Simulation summary

Q: What does GGA-PBEsol give for InAl2NP2 [P3m1]?
A: The reflectance (589 nm) is 28.41 %, the n at 589 nm is 3.254, the optical extinction coefficient at a wavelength of 589 nm is 0.292, the n at 193 nm is 1.753 and the optical extinction coefficient at a wavelength of 193 nm is 2.642.

Task: estimate the HSE06 result for a two-dimensional crystal of MnSeTe (2L, parallel, top-layer Se over bottom-layer Te) (remark: doubtful).
Answer: WF 4.88 eV

Task: estimate the GGA-PBEsol result for Mg$_2$Ag$_2$AsP [P4/nmm] ((2,2) superlattice).
Answer: bulk modulus B 82 GPa

Task: estimate the PBE0 result for Pb$_3$SnSe$_2$Te$_2$ [Cm].
Answer: calculated band gap E$_g$ 1.49 eV

Task: estimate the MACE-MPA-0+D3(BJ) (machine-learned potential) result for a two-dimensional crystal of zinc metastannate (bilayer, one layer rotated by 180°, O over deeper-lying O).
Answer: adhesion energy between the two layers 0.380 J/m2

Q: What does GGA-PBEsol give for copper [P6/mmm]?
A: The near-Fermi-level density of states (DOS, window half-width ≈ 0.4 eV) is 0.307 states/eV per atom.

Task: estimate the vdW-DF3-opt2 result for HfZr$_2$AlN [Cmcm].
Answer: near-Fermi-level density of states (DOS, window half-width ≈ 0.4 eV) 0.593 states/eV per atom

Q: What does MS2 give for Nb$_6$AlSb [Pm$\bar{3}$] ((1,1) superlattice)?
A: The near-Fermi-level density of states (DOS, window half-width ≈ 0.4 eV) is 1.080 states/eV per atom.

Q: What does HSE06 give for Cr$_6$CuPt [Pm$\bar{3}$] ((1,1) superlattice)?
A: The calculated band gap E$_g$ is 0.00 eV.

Q: What does HSE06 give for CaCdP [C2/m]?
A: The median energy of optical excitations is 4.071 eV.

Task: estimate the r²SCAN result for CuPtAl$_3$ [P2/m] ((1,1) superlattice).
Answer: volumetric mass density 7.344 g cm⁻³, average nearest-neighbor distance ⟨d$_{NN}$⟩ 2.479 Å, a 5.035 Å, b-axis lattice constant 4.184 Å, length of lattice vector c 7.289 Å and angle between the a and c axes of the conventional cell 90.27 degrees

Task: estimate the CHGNet 0.3.0 (machine-learned potential) result for rock-salt HgSe [Fm-3m].
Answer: mean atomic volume 24.6 Å^3/atom
Experiment gives HgSe (F-43m) a volume of 28.15 Å³/atom (diffraction).

Task: estimate the LDA result for Cs$_3$Rb$_3$TeSe$_5$ [P31m] ((1,1) superlattice).
Answer: calculated band gap E$_g$ 0.30 eV

Task: estimate the MS0 result for ScHf$_2$P [Cmcm].
Answer: calculated band gap E$_g$ 0.00 eV

Task: estimate the PET-OMat-S (machine-learned potential) result for Y$_2$CrFeIn [Pmmm] ((1,1) superlattice).
Answer: bulk modulus B 59 GPa

Q: What does HSE06+D3(BJ) give for HfTiI$_5$Br [Amm2] ((2,2) superlattice) (remark: doubtful)?
A: The magnetic moment per atom is 0.12 μ_B/atom.

Task: estimate the HSE06 result for Sc$_4$Au$_2$ZnAl [R$\bar{3}$m].
Answer: mean atomic volume 19.4 Å^3/atom

Q: What does r²SCAN give for BaSrCaSnO [Pmmm] ((3,3) superlattice)?
A: The heat of formation is -1.65 eV/atom.

Task: estimate the r²SCAN-L result for TiNb$_2$Cd [P4$_2$/mmc] (remark: doubtful: it includes the strain energy of another functional's geometry).
Answer: heat of formation 0.14 eV/atom

Task: estimate the HSE06 result for MoPdNi2Ge2 [P4mm] (remark: doubtful: it includes the strain energy of another functional's geometry).
Answer: heat of formation -0.28 eV/atom

Q: What does BEEF-vdW give for YLuTa$_2$S$_8$ [P2/m] ((2,2) superlattice)?
A: The mean atomic volume is 24.7 Å^3/atom.

Q: What does SG4 give for Nb$_2$NiRu [P4/mmm] ((1,1) superlattice)?
A: The calculated band gap E$_g$ is 0.00 eV.

Task: estimate the PET-OMat-S (machine-learned potential) result for TiCrAu10 [Pmma] (2 + 2 superlattice).
Answer: bulk modulus B 125 GPa

Q: What does GGA-PBEsol give for Ru$_2$P$_2$SeS [Pc] ((2,2) superlattice)?
A: The mean atomic volume is 15.4 Å^3/atom.